Computed values

HfZrCN [P3m1], 1 + 1 superlattice by PBEsol (remark: doubtful: it includes the strain energy of another functional's geometry) -> heat of formation -1.33 eV atom⁻¹
Ge₂SnSiO₈ [P1], 1 + 1 superlattice by PBEsol -> Debye temperature (elastic) 294.8 K
MnFe₆Co [Amm2] by SevenNet-l3i5 (machine-learned potential) -> modulus of rigidity (Hill average) 59.55 GPa, Young's modulus E in the Hill approximation 163.8 GPa, ν_H 0.375, polycrystalline longitudinal sound velocity 6.030 km/s, S-wave velocity of the polycrystalline material 2.698 km/s, Debye temperature (elastic) 402.8 K
wurtzite ZnSe by LDA -> average volume per atom 21.6 Å^3/atom; vs experiment: volume 22.39 Å³/atom (diffraction)
BiTeF [P63mc] by PET-MAD-S 1.6 (machine-learned potential) -> heat of formation -1.23 eV atom⁻¹
Ti2Ni2SiGe [R3m], 1 + 1 superlattice by GW (G0W0 from PBE) -> theoretical energy gap 1.05 eV
CoCuAs₂P₂ [P-1], 2 + 2 superlattice by MACE-MPA-0 (machine-learned potential) -> average volume per atom 15.9 Å^3/atom
Pt₂CuAl [P4/mmm] by LDA -> average volume per atom 13.3 Å^3/atom
SiGeS₄ [Pbcm], 2 + 2 superlattice by r2SCAN+D3(BJ) -> average volume per atom 25.1 Å^3/atom
NiClBr, two-dimensional (2D) nanosheet, two layers, turned 180°, Cl over Ni by LDA -> magnetization M 0.67 μB/atom
Al₂LaSbO₆ [P4/mmm], 2 + 2 superlattice by mBJ -> CBM effective mass 0.61 m0
WMoSe4 [P-6m2] by PBE+D3(BJ) -> static dielectric constant 14.0
Cd₂Hg₂S₃Se [Pmm2], 2 + 2 superlattice by Stillinger-Weber (force field) -> bulk modulus 61 GPa
CuAl2S4, sheet by PBE+D3 (remark: doubtful) -> electron work function 6.58 eV
Co₂GeSi [Pmn2₁] by PBE -> heat of formation -0.35 eV atom⁻¹
C15 HfCo₂ by PBE -> D_calc 12.08 g/cc, mean nearest-neighbor separation 2.573 Å, a 6.882 Å, average nearest-neighbor distance around Co (CN = 6) 2.433 Å; vs experiment: a = 6.896 Å (C15, 298 K)
Ta₂Nb₂C₂TeS [Pmn2₁], 2 + 2 superlattice by PET-OMAD-S (machine-learned potential) -> heat of formation -0.33 eV atom⁻¹
Sb₂SeTe₂, two-dimensional (2D) nanosheet by PBE+D3(BJ) -> theoretical energy gap 0.86 eV
Ba2CuO2Br [R-3m] by LDA -> CBM effective mass 0.90 m0
SiGe [Pmma], 4 + 4 superlattice by PET-OMat-S (machine-learned potential) -> average volume per atom 22.0 Å^3/atom
CsCl-type CsI by B3LYP -> theoretical energy gap 5.45 eV; vs experiment: band gap 6.3 eV (B2 (CsCl-type))
zinc-blende AlAs [F-43m] by SevenNet-0 (machine-learned potential) -> average volume per atom 23.5 Å^3/atom; vs experiment: volume 22.67 Å³/atom (diffraction)
InGaTe₂, two-dimensional (2D) nanosheet by vdW-DF-cx (remark: doubtful) -> CBM depth below vacuum 3.76 eV
Ni₇Sn₂Si₂ [P3m1], 4 + 4 superlattice by MACE-MPA-0 (machine-learned potential) -> average volume per atom 13.2 Å^3/atom
HfTiSiGe [Pm] by r2SCAN -> average volume per atom 16.4 Å^3/atom
HfSe₂, two-dimensional (2D) nanosheet, two layers, turned 180°, Se over Hf by LDA -> CBM depth below vacuum 5.95 eV
HfZr₂MoC₄ [Cm] by r2SCAN -> average volume per atom 12.8 Å^3/atom
MoTe₂, two-dimensional (2D) nanosheet, two layers, parallel, Te over a hollow by HSE06@PBE (remark: doubtful) -> E_vac − E_VBM 4.90 eV
MoN [P6₃/mmc] by BLYP -> mean density of states in a window of roughly ±0.4 eV centred on E_F 0.404 states/eV per atom
Zn4TeSeS2 [Pm], 2 + 2 superlattice by r2SCAN -> CBM effective mass 0.17 m0
Sn₂GeSi [P-4m2] by SCAN (remark: doubtful: it includes the strain energy of another functional's geometry) -> heat of formation 0.12 eV atom⁻¹
ZrS₂, two-dimensional (2D) nanosheet by LDA -> theoretical energy gap 0.96 eV